Compound  Space group  Case  Method  Remark  Top optical phonon [cm⁻¹]  expt.
zinc-blende ZnS  F-43m, #216  -1.6% [111] uniaxial strain  PBEsol  without LO-TO splitting  288  unstrained ZnS (F-43m): highest zone-centre phonon 278 cm⁻¹ (at 16 K, by Raman scattering)
diamond cubic elemental silicon  -  external pressure of 4 GPa  PBE  without LO-TO splitting  523  Si (Fd-3m) at ambient pressure: highest zone-centre phonon 520.9 cm⁻¹ (Raman)
WCuAgTi  P4mm, #99  -  MACE-MPA-0 (machine-learned potential)  without LO-TO splitting  188  -
W<sub>2</sub>Ti  I4/mmm, #139  -  r2SCAN  without LO-TO splitting  265  -
HfTa<sub>3</sub>C<sub>4</sub>  I4/mmm, #139  -  r2SCAN  without LO-TO splitting  648  -
NbZr<sub>2</sub>HfN<sub>4</sub>  P-6m2, #187  -  r2SCAN  without LO-TO splitting  653  -
Be (beryllium)  P6<sub>3</sub>/mmc, #194  external pressure of 5 GPa  r2SCAN  without LO-TO splitting  742  -
TaGe  P63/mmc  -  PBEsol  without LO-TO splitting  302  -
PbSb<sub>2</sub>O<sub>6</sub> (lead metaantimonate)  P-31m, #162  -  PET-OMAD-S (machine-learned potential)  without LO-TO splitting  619  -
CsCl-type MgY  -  -  PBEsol  without LO-TO splitting  229  -
CsCl-type InRh  Pm-3m, #221  -  PBE  without LO-TO splitting  165  -
rock-salt zinc monoxide  -  external pressure of 3 GPa  PBEsol  without LO-TO splitting  252  ZnO (P63mc): highest zone-centre phonon 552 cm⁻¹ (the silent B1 mode, at 10 K, by inelastic neutron scattering, on a single crystal)